Calculated properties

Calculations on rhombohedral EuZr₄(PO₄)₆ in R3̄ with r²SCAN yield a volume of 14.8 Å³ per atom.

With r2SCAN+rVV10, we obtain for monoclinic Sr₂AlTe₄ in P2₁/m a volume of 33.3 Å³ per atom.

Calculations on orthorhombic NiRh₅Pt₆ in Immm with r²SCAN yield a volume of 14.4 Å³ per atom.

With r2SCAN+rVV10, we obtain for monoclinic Ag₂Pb₅Cl₁₂ in C2/m a volume of 27.9 Å³ per atom.

With r²SCAN, we obtain for CaBe2Ge2-type LaIr₂Si₂ a volume of 17.6 Å³ per atom. When LaIr2Si2 (I4/mmm) is measured, the volume is 17.18 Å³/atom (diffraction).

With r²SCAN, we obtain for hexagonal Mg₂Ni₇Al₁₂ in P6̄ a volume of 13.7 Å³ per atom.

With r2SCAN+rVV10, we obtain for MgZnPo2 in I-42d a volume of 33.7 Å³ per atom.

Calculations on Na4BeBr6 in Cc with r2SCAN+rVV10 yield a volume of 29.0 Å³ per atom.

Calculations on tetragonal Gd₁₀S₁₉ in P4₂/n with r²SCAN yield a volume of 21.0 Å³ per atom.

With r²SCAN, we obtain for V5Si3 in I4/mcm a volume of 13.0 Å³ per atom. In experiments on it, the volume is 13.21 Å³/atom (diffraction).

Calculations on rhombohedral Y₂Ir₃Ga in R3̄m with r²SCAN yield a volume of 17.8 Å³ per atom.

Calculations on Pt2Cu3 in R-3m with r²SCAN yield a volume of 13.3 Å³ per atom.

Calculations on monoclinic Sr₆Ge₂ON in P2₁/c with r2SCAN+rVV10 yield a volume of 26.1 Å³ per atom.

Calculations on orthorhombic LaYRhGa in Amm2 with r²SCAN yield a volume of 24.2 Å³ per atom.

Calculations on rhombohedral HfTi₂MnCo₈ in R3m with r²SCAN yield a volume of 12.7 Å³ per atom.

With r²SCAN, we obtain for Na3Mg2RuO6 in C2/m a volume of 10.6 Å³ per atom.